Crystal & Space group & Case & Theory & Remark & Total magnetic moment per atom [μB per atom] & experiment \\
\hline
titanium cobalt germanide TiCo4Ge3 & #139 & - & BEEF-vdW & - & 0.44 & - \\
intermetallic NiFe & #221 & - & revTPSS & - & 1.76 & NiFe (alloy, Fm-3m): saturation moment per atom 1.64 μB (magnetic induction) \\
Ti4Nb4Mo4CoCu3 & #215 & - & r2SCAN & - & 0.09 & - \\
intermetallic PuIn3 & #123 & - & PBEsol+SOC & not the ground state & 0.00 & - \\
manganese vanadium selenide MnVSe3 & #11 & under biaxial strain of +0.75% in the (001) plane & HSE06 & - & 0.00 & - \\
intermetallic CoRuAl & #107 & - & revTPSS & - & 0.72 & - \\
intermetallic CoPd2 & #71 & under biaxial strain of +0.75% in the (001) plane & PBEsol & - & 0.88 & - \\
intermetallic Fe3Co4Ni3 & #156 & - & optB86b-vdW & - & 1.59 & - \\
manganese germanide Mn3Ge & #194 & pressurized to 8 GPa & SOGGA & - & 1.03 & Mn3Ge (D0_22, I4/mmm) at ambient pressure: saturation moment per atom 0.23 μB (298 K, composition Mn3.4Ge) \\
intermetallic Ag4Co & #72 & -0.75% uniaxial strain parallel to [100] & MS1 & - & 0.39 & - \\
intermetallic FePtNi3 & #44 & - & PBEsol & - & 0.99 & - \\
barium uranium manganese sulfide Ba2UMnS6 & #225 & +1.5% uniaxial strain parallel to [110] & r2SCAN & - & 0.50 & - \\